Computed values

Cr2GeC MAX phase / r2SCAN / mean atomic volume 12 Å^3/atom
monoclinic In1 K1 S2 (C2/c) / PBE / ΔE_f -1.0 eV/atom
orthorhombic Co1 Ho1 O3 (Pnma) / LAK / a-axis length 5.458 Å / lattice parameter b 7.427 Å / lattice parameter c 5.165 Å [expt.: a = 5.416, b = 7.375, c = 5.144 Å (diffraction, on the paper's own axes)]
wurtzite CdS (P6_3mc) / HSE06 (remark: the highest polar mode's) / zone-centre transverse optical phonon frequency 230 1/cm [expt.: zone-centre TO phonon 242 cm⁻¹ (wurtzite, E1)]
calcite-type GaBO3 / HSE06+D3 / mean atomic volume 8 Å^3/atom [expt.: volume 8.53 Å³/atom (100 K, diffraction)]
Ca(OH)2 (P-3m1) / MS2 / polycrystalline shear modulus G 20.2 GPa / isotropic modulus of elasticity E 50.7 GPa / effective isotropic Poisson ratio 0.258 / C11 104 GPa / C12 33.7 GPa / C13 10.0 GPa [expt.: shear modulus 21.2 GPa (single crystal, Brillouin scattering), Young's modulus 38 GPa, Poisson's ratio 0.23 (single crystal, Brillouin scattering), C11 99.28 GPa (portlandite), C12 30.2 GPa (single crystal, Brillouin scattering), C13 8.9 GPa (single crystal, Brillouin scattering)]
monoclinic Bi2 Mo2 O9 (P2_1/c) / RPBE / static dielectric constant κ 39 [expt.: static permittivity 38 (ceramic, at microwave frequency)]
MnSiO3 (P21/c) / revPBE / C33 126 GPa / C44 31.9 GPa / C66 15.7 GPa
tetragonal Na3PS4 (P-421c) / r2SCAN, harmonic / highest zone-centre mode frequency (LO/TO splitting included) 562 1/cm
tetragonal O4 V1 Yb1 (I4_1/amd) / vdW-DF2 / spin moment of ytterbium 0.85 μ_B
Ruddlesden-Popper Sr2TiO4 (I4/mmm) / r2SCAN0 / static dielectric constant κ 47 [expt.: static permittivity 39.41 (tetragonal Ruddlesden-Popper n=1, ceramic, Hakki-Coleman dielectric resonator)]
monoclinic Mn1 P1 S3 (C2/m) / revTPSS (remark: it relaxed far from the starting structure) / calculated direct gap E_g^dir 1.55 eV [expt.: band gap 3.0 eV (monoclinic)]
cubic perovskite KNiF3 / PBEsol / mean atomic volume 13 Å^3/atom
rock-salt SmTe (Fm-3m), 4f electrons in the valence / B3LYP / spin moment of samarium 5.94 μ_B
β-Mg2Si / r2SCAN+D3 / electronic contribution to the dielectric constant 12.6 [expt.: electronic permittivity 13.3 (300 K, quoted from Madelung's handbook)]
trigonal Br2 Ti1 (P-3m1) / vdW-DF3-opt2 (remark: in its own antiferromagnetic order) / magnetic moment 0.0 μ_B/atom
rutile MnF2 / PBE (remark: without LO-TO splitting) / highest optical phonon frequency at Γ 436 1/cm [expt.: highest zone-centre phonon 476 cm⁻¹ (rutile, single crystal, 298 K, B2g, highest Raman-active mode; infrared modes not listed, Raman scattering)]
orthorhombic Ge1 P4 Rb4 Se12 (Pca2_1) / r2SCANh / calculated direct gap E_g^dir 2.43 eV
rock-salt KBr (Fm-3m) / revPBE / ΔE_f -1.8 eV/atom [expt.: formation enthalpy -392.1 kJ/mol (298 K, thermochemical tables)]
alpha-WSi2 / r2SCAN+rVV10 / bulk elastic modulus 238 GPa [expt.: bulk modulus 222 GPa]
RbTbSe2 (R-3m), on the r2SCAN+rVV10 structure / PBEsol-1/2 (remark: 4f levels left out) / calculated direct gap E_g^dir 3.99 eV
rock-salt RbBr (Fm-3m) / revTPSS / a-axis length 6.999 Å [expt.: a = 6.85 Å (rock-salt, 298 K)]
Co4Nb2O9 (P-3c1) / revPBE+D3 (remark: D3 may have made this false) / ΔE_f -1.5 eV/atom
double perovskite Sr2CaWO6 (P2_1/c) / r2SCAN+D4 / a-axis length 5.749 Å / lattice parameter b 5.860 Å / lattice parameter c 10.005 Å / angle between the a and c axes 125.23 deg [expt.: a = 5.77, b = 5.854 Å (powder X-ray diffraction, on the paper's own axes)]
monoclinic Cd1 Cu1 O6 Se2 (P2_1/c), structure relaxed at the r²SCAN level / r2SCAN0 / calculated band gap E_g 5.4 eV
cubic Ir1 Sn2 (Fm-3m) / r2SCAN+D4 / mean atomic volume 21 Å^3/atom [expt.: volume 21.22 Å³/atom (diffraction)]
antifluorite K2O / HSE06 / ΔE_f -1.0 eV/atom [expt.: formation enthalpy -361.5 kJ/mol (298 K)]
trigonal In2 S6 Zn3 (P3m1) / optB88-vdW / mean atomic volume 22 Å^3/atom [expt.: volume 22.29 Å³/atom (diffraction)]
C15 HfV2 (Fd-3m) / r2SCAN+rVV10 / bulk elastic modulus 122 GPa [expt.: bulk modulus 117 GPa (sound velocity)]
NaCl-type LaS / LAK / ΔE_f -2.3 eV/atom [expt.: formation enthalpy -456 kJ/mol (298 K)]
BeI2 (I41/acd) / vdW-DF3-opt2 / a-axis length 11.934 Å / lattice parameter c 21.581 Å [expt.: a = 12.19, c = 21.325 Å (diffraction)]
rhombohedral CsGeBr3 / r2SCAN-L / mean atomic volume 36 Å^3/atom